Simulation summary

[r2SCAN] GaRuSc (P-62m, hexagonal): unit cell dimension a = 7.130 Å, unit-cell edge length c = 3.312 Å, crystal density = 7.371 g/cm3, average distance from each atom to its closest neighbor = 2.616 Å
[PET-OMat-S (machine-learned potential)] MgZrIrIn (F-43m), +1.5% biaxial strain in the (001) plane: V/N = 18.4 Å³/atom
[PBEsol] TiZnAg2S3Te (Cm, monoclinic) (remark: doubtful): static dielectric constant = 15.0
[r2SCAN] NbSi4C2Ge3 (Imm2, orthorhombic): calculated band gap = 0.00 eV
[LDA] PbSi4C4Sn (P3m1, trigonal), at the lattice parameters of GeSi4C4Sn: near-Fermi-level density of states (DOS, window half-width ≈ 0.2 eV) = 0.346 states/eV per atom
[r2SCAN+D3(BJ)] SnHf2STeSe4 (P1, triclinic) (remark: doubtful: it relaxed to a cell whose proportions differ from the given one's by over 8%): bulk modulus B = 29 GPa
[SCAN] Ti2Ta2Ru (I4/mmm): calculated band gap = 0.00 eV
[PET-OMAD-S (machine-learned potential)] CdMgSTe (R3m, rhombohedral): bulk modulus B = 45 GPa
[HSE06] ZrTiO2 (P321): V/N = 11.5 Å³/atom
[MACE-MPA-0 (machine-learned potential)] CuAlO2 (copper(I) aluminate) (C2/m, monoclinic): V/N = 10.3 Å³/atom; vs expt.: CuAlO2 (R-3m): volume = 10.04 Å³/atom (diffraction)
[r2SCAN] KAsF4 (C2), +1.5% biaxial strain in the (001) plane (remark: doubtful: two programs disagree under PBEsol): unit cell dimension a = 7.952 Å, smallest first-neighbour distance of arsenic = 1.763 Å
[PBEsol] KBiSeTe (R3m) (remark: without LO-TO splitting): ω_max(Γ) = 145 1/cm
[PBEsol] CoSi2 (cobalt disilicide) (I4/mcm, tetragonal) (remark: without LO-TO splitting): ω_max(Γ) = 435 1/cm
[r2SCAN] Ga2AlBP4 (Amm2): V/N = 18.1 Å³/atom
[HSE06] AlAg (P42/mmc, tetragonal): near-Fermi-level density of states (DOS, window half-width ≈ 0.2 eV) = 0.252 states/eV per atom
[SevenNet-l3i5 (machine-learned potential)] Ga2Al2LuN5 (R3m, rhombohedral) (remark: without LO-TO splitting): ω_max(Γ) = 747 1/cm